Q: What does PBE give for copper(II) sulfide (space group C2/c)?
A: The volume is 18.0 Å³/atom.
Experimentally, CuS (P63/mmc) has a volume of 17.01 Å³/atom (diffraction).

Task: estimate the r2SCAN result for Cs2FeF6 (space group I4/mmm).
Answer: volume 19.9 Å³/atom

Q: What does vdW-DF-cx give for Ag3TaSe4 (space group I-42m)?
A: The volume is 23.6 Å³/atom.

Task: estimate the r2SCAN result for RbBiOF2 (space group P4/nmm).
Answer: volume 17.4 Å³/atom

Q: What does r²SCAN+rVV10 give for cesium manganese bromide (space group P6_3/mmc)?
A: The volume is 31.6 Å³/atom.
Experimentally, CsMnBr3 (P63/mmc) has a volume of 32.76 Å³/atom (diffraction).

Q: What does r2SCAN give for YScCo2Ge4 (space group Pmma)?
A: The volume is 16.9 Å³/atom.

Task: estimate the r²SCAN+U+rVV10 result for CrICl2 (space group C2/m).
Answer: volume 26.4 Å³/atom

Q: What does r2SCAN give for Cs6PtI (space group Fm-3m)?
A: The volume is 94.2 Å³/atom.

Task: estimate the r2SCAN result for RbCaRh4SiP3 (space group I4/mmm).
Answer: volume 18.6 Å³/atom

Q: What does r²SCAN+U give for Cs2CuMnF6 (space group P4_2/mnm)?
A: The volume is 15.9 Å³/atom.

Task: estimate the r²SCAN+rVV10 result for Cs4BiSbCl12 (space group R-3m).
Answer: volume 31.5 Å³/atom

Task: estimate the r2SCAN result for TaNF (space group P2_1/c).
Answer: volume 12.4 Å³/atom